Simulation summary

Within r2SCAN meta-GGA, CaCuO2 (P4/mmm) is found to have a calculated band gap of 0.20 eV. As measured, CaCuO2 (P4/mmm) has a band gap of 1.5 eV. orthorhombic Ba2SiO4 was studied in r²SCAN0, where its calculated band gap equals 7.55 eV. wurtz-stannite Ag2HgGeS4 (#31) was studied in HSE06 hybrid DFT, where its calculated band gap equals 1.32 eV. Within r²SCAN+rVV10, Zn3In2S6 (#146) is found to have a calculated band gap of 1.95 eV. As measured, Zn3In2S6 (phase not stated) has a band gap of 2.81 eV. wurtzite ZnTe was studied in DD-r²SCANH with spin-orbit coupling, where its calculated band gap equals 2.34 eV. When ZnTe (P63mc) is measured, the band gap is 2.3 eV (nanostructure, micro-photoluminescence of single nanowires at room temperature). SrMgCr(PO4)2 (#2) was studied in HSE06 hybrid DFT, where its calculated band gap equals 4.30 eV. Within r²SCANh, In5P3Te3 (#8) is found to have a calculated band gap of 1.12 eV. Within HSE06 hybrid DFT, Sr2Ti3O8 (#12) is found to have a calculated band gap of 3.36 eV. Within HSE06 hybrid DFT, SrMoO4 (#12) is found to have a calculated band gap of 5.79 eV. Within HSE06+D3, BaPdS2 (#63) is found to have a calculated band gap of 1.12 eV. Within r2SCAN meta-GGA, Sc2TiO5 (#38) is found to have a calculated band gap of 3.61 eV. Within HSE06 hybrid DFT, ThHf2N4 (#62) is found to have a calculated band gap of 1.08 eV. Y4Ge3 (#220) was studied in DFT (PBEsol), where its calculated band gap equals 0.00 eV. Within HSE06 hybrid DFT, SnGe2O6 (#15) is found to have a calculated band gap of 4.29 eV. MgZrO3 (#161) was studied in HSE06 hybrid DFT, where its calculated band gap equals 6.45 eV. Within r2SCAN meta-GGA, Ti2Bi (#139) (spin-unpolarized) is found to have a calculated band gap of 0.00 eV. Within HSE06 hybrid DFT, Ag2TiTe3 (#12) is found to have a calculated band gap of 0.67 eV. Within G0W0 with spin-orbit coupling, Mg2HgF6 (#136) is found to have a calculated band gap of 6.71 eV. Within r²SCAN+U, LiNiMnO4 (#74) is found to have a calculated band gap of 0.42 eV. orthorhombic CaHfO3 (Pnma) was studied in QSGW, where its calculated band gap equals 8.29 eV. Within r2SCAN meta-GGA, BaNbS3 (Pm-3m) is found to have a calculated band gap of 0.00 eV. Within HSE06+D3, Zn2GaO2N (#36) is found to have a calculated band gap of 2.70 eV. Within HSE06 hybrid DFT, Rb2InGe4As7 (#8) is found to have a calculated band gap of 0.09 eV. DyTiSbO6 (#149) was studied in r²SCAN0 (remark: 4f levels left out), where its calculated band gap equals 5.90 eV.